Simulation summary

When ordered Sr0.5Ca0.5SnO3 in Pmc2_1 (fixed SrCaPb2O6 cell) is calculated with r²SCAN (remark: without LO-TO splitting), the top optical phonon is 628 cm⁻¹.

When Ag2GeO3 in P212121 is calculated with PBEsol+D3(BJ), the calculated band gap is 0.28 eV. In experiments on Ag2GeO3 (phase not stated), the band gap is 1.8 eV.

When LaLuO3 in R-3 is calculated with HSE, the calculated smallest direct gap is 5.821 eV. Experiment gives LaLuO3 (perovskite, Pnma) an optical gap of 5.6 eV.

When InGaAlP3 in Pmm2 is calculated with GFN1-xTB (tight binding), the volume is 23.1 Å³ per atom.

We ran DD-RSH-CAM on ordered Sn0.5Si0.5O2 in I-4 (-3.6% [100] uniaxial strain) and found that its calculated band gap is 8.07 eV.

When PH2F3 in Cmcm (2 GPa) is calculated with optPBE-vdW, the lowest optical phonon at the zone centre (negative if imaginary) is -46.20 cm⁻¹.

We ran optB88-vdW on Hf4PtRh in P4/mmm (remark: doubtful: it includes the strain energy of another functional's geometry) and found that its energy of formation is -0.73 eV per atom.

When GdPdZn2Al in Imm2 is calculated with GGA-PBEsol, the longitudinal speed of sound in a polycrystal is 3.984 km/s, the transverse speed of sound in a polycrystal is 1.696 km/s and the elastic Debye temperature is 217.6 K.

We ran PET-MAD-S 1.6 (machine-learned potential) on bcc W and found that its volume is 15.9 Å³ per atom. In experiments on W (Im-3m), the volume is 15.85 Å³/atom (diffraction).

We ran r2SCAN+D3(BJ) on MgGa2SnN4 in Pmm2 (remark: doubtful) and found that its hole mass (harmonic mean over directions) is 1.211 m_e.

When H4SnNCl3 in R3 is calculated with HSE06+D3, the calculated band gap is 3.27 eV.

When K2BaSnI6 in R3 (+1.6% [11-20] uniaxial strain, lateral dimensions fixed) is calculated with HSE (remark: without LO-TO splitting), the top optical phonon is 104 cm⁻¹.

We ran GFN1-xTB (tight binding) on ordered Ge0.5Si0.5C in R3m (+0.5% [0001] uniaxial strain) and found that its volume is 12.2 Å³ per atom.

When MgGeAs2 in I-42d is calculated with PBE0@PBE, the calculated band gap is 2.02 eV.

When BaRhCoP2 in I-4m2 is calculated with HSE, the energy of formation is -0.87 eV per atom.

When Hf2ZrSe4Te2 in P3m1 is calculated with optB88-vdW (remark: doubtful: it includes the strain energy of another functional's geometry), the energy of formation is -1.21 eV per atom.

We ran HSE on ordered AgZnAl0.5Ga0.5S3 in P1 and found that its lowest optical phonon at the zone centre (negative if imaginary) is 48.09 cm⁻¹.

We ran GGA-PBEsol on K2YBiSeS3 in Pm and found that its mean electron mass is 0.39 electron masses.

When NbReS3Se in P3m1 is calculated with r2SCAN+D3(BJ), the density is 6.628 g/cm³, the mean distance to the nearest neighbour is 2.446 Å, the lattice constant a is 3.314 Å, the lattice constant c is 11.96 Å and the mean distance from the Nb site to its 6 nearest neighbours is 2.466 Å.

We ran TASK on LiLuS2 in P-3m1 and found that its hole mass (harmonic mean over directions) is 0.564 m_e.

We ran r²SCAN on YAl3N4 in Pmm2 and found that its density is 3.905 g/cm³, its mean distance to the nearest neighbour is 1.941 Å, its lattice constant a is 3.248 Å, its lattice constant b is 6.744 Å, its lattice constant c is 4.386 Å and its mean distance from the Al site to its 4 nearest neighbours is 1.921 Å.

When SrMgAg2In2 in P-3m1 (+3% [1-100]/[0001] shear strain) is calculated with GGA-PBEsol, the lowest optical phonon at the zone centre (negative if imaginary) is 50.97 cm⁻¹.

When NiCoO2 in R-3m is calculated with rigid-ion Morse (force field), the lowest optical phonon at the zone centre (negative if imaginary) is -157.9 cm⁻¹.

When MgHfIrRh in F-43m is calculated with DFT-LDA, the volume is 15.3 Å³ per atom.

We ran HSE on HfZr3P4 in Pm-3m and found that its volume is 18.1 Å³ per atom.

When ordered Cd0.5Zn0.5S in R3m (-2.4% [0001] uniaxial strain) is calculated with HSE, the calculated smallest direct gap is 2.531 eV.

When AgAl2B6 in P6/mmm is calculated with GGA-PBEsol, the lowest optical phonon at the zone centre (negative if imaginary) is 127.5 cm⁻¹, the resistivity from phonons at 300 K (in the basal plane) is 17.18 μΩ cm, the resistivity from phonons at 300 K (along c) is 9.202 μΩ cm, the electron-phonon coupling constant λ is 0.599 and the electrons' mean free path at 300 K is 10.36 nm.

When PdIrGeSi in Cmmm is calculated with optPBE-vdW, the density of states within about 0.2 eV of the Fermi level is 0.386 states/eV per atom.

We ran HSE on β-HfMo2O8 in C2/c (-1.5% [100] uniaxial strain) and found that its calculated smallest direct gap is 4.553 eV, its energy relative to the unstrained cell is 0.871 meV/atom and its uniaxial stress, positive in tension is -1.380 GPa.

When PtCu2Al in F-43m is calculated with vdW-DF3-opt1, the volume is 13.0 Å³ per atom.

When TaW2N3 in R32 is calculated with optB88-vdW, the calculated band gap is 0.00 eV.

We ran r²SCAN on BaSrBiSbO6 in Cm and found that its energy of formation is -2.22 eV per atom.